Calculated properties

Cs2Na2HfS4 (C222) by MACE-MPA-0 (machine-learned potential) => E_form -1.36 eV/atom
MnPd5 (Amm2), +1.5% uniaxial strain along [100], other dimensions held by PBEsol => density of states N(E) averaged over approximately EF ± 0.4 eV 1.298 states/eV per atom, largest single-site spin moment (m_max) 3.943 μB, energy relative to the unstrained structure 2.792 meV/atom, uniaxial tensile stress (negative in compression) 4.028 GPa
NaNbS2 (P-6m2) by HSE06 => V/N 17.7 Å³/atom; vs experimental value: NaNbS2 (P63/mmc): volume 17.81 Å³/atom (diffraction)
Sr4PBiO (I4mm) by PBEsol => bulk modulus K 44 GPa
Cs2LiMnH6 (P-3m1) by PBEsol+SOC (remark: doubtful: the smearing may have much effect on the result) => max. abs. orbital moment on a single atom 0.008 μB
W2Co3Cu (R-3m) by HSE06 => bulk modulus K 240 GPa
LaAgSeTe (R-3m) by PBEsol => calculated band-gap energy 1.15 eV
Pt2CoRu5Al8 (I4/mmm), +2% biaxial strain in the (100) plane by SCAN => density of states N(E) averaged over approximately EF ± 0.4 eV 0.449 states/eV per atom